crystal, symmetry, case, theory, remark, volume [Å^3/atom], experiment
BAl₃PSb₃, R3m, -, r2SCAN+SOC, -, 25.1, -
TiMoN, P31m, -, PET-OMat-S (machine-learned potential), -, 12.2, -
RbKPdC₂, P3m1, -, vdW-DF-cx, -, 25.0, -
CaAg₃Si, I4mm, -, PET-OMat-S (machine-learned potential), -, 21.2, -
ordered Cs₀.₅K₀.₅MgSb₀.₂₅As₀.₇₅, I4mm, (001)-plane biaxial strain: +0.75%, DFT-PBEsol, -, 30.3, -
MoPt4, I4/m, -, MEAM (force field), -, 14.9, -
Ba₂LaTaO₆, C2/m, -, PET-MAD-S 1.6 (machine-learned potential), -, 16.2, -
RbAg₃Te₂, P3̄m1, -, WC, doubtful: it relaxed to a cell whose proportions differ from the given one's by over 8%, 33.1, RbAg3Te2 (C2/m): volume = 28.47 Å³/atom (diffraction)
ZnIn₂S₂TeSe, P1, -, MACE-MPA-0 (machine-learned potential), -, 28.6, -
Ti₃Al₅, Pmm2, -, DFT (LDA), -, 15.7, -
clausthalite (lead selenide), -, 2 GPa, GFN1-xTB (tight binding), -, 25.5, PbSe (Fm-3m) at ambient pressure: volume = 28.71 Å³/atom (diffraction)
ordered In₀.₂₅Al₀.₅Ga₀.₂₅As₀.₅Sb₀.₅, Pm, (010)-plane biaxial strain: +0.75%, DFT-HSE06, -, 27.6, -
NaAlSe₂, C2/c, (001)-plane biaxial strain: -0.8%, DFT (LDA), doubtful: it relaxed to a cell whose proportions differ from the given one's by over 8%, 22.8, -
ordered AlP₀.₄Sb₀.₂As₀.₄, C2, -, GFN1-xTB (tight binding), -, 22.0, -
SrZnInAl₂, Imm2, -, PET-OMAD-S (machine-learned potential), -, 22.1, -
GaAl₃N₃Sb, P3m1, -, BEEF-vdW, -, 15.1, -
Zr3TaCN3, Amm2, -, PET-MAD-S 1.6 (machine-learned potential), -, 12.0, -
Na2AgAsS4, I-4, -, DFT-r2SCAN, -, 23.2, -
ScAuAg, I4mm, "ε_[110] = -2%, uniaxial", OFR2, -, 17.8, -
Zr₂AlSb₃, P4̄m2, -, SCAN, -, 22.4, -
Ba3Sc4O9, R-3, -, DFT-r2SCAN, -, 14.4, -
V₂Pt₃, I4/mmm, -, DFT-PBEsol, -, 14.0, -
Ta₂WTi, Fm3̄m, -, PET-OMat-S (machine-learned potential), -, 17.3, -
Cs₂Cd₂SSe₂, C2/m, (100)-plane biaxial strain: -2%, DFT-HSE06, -, 33.6, -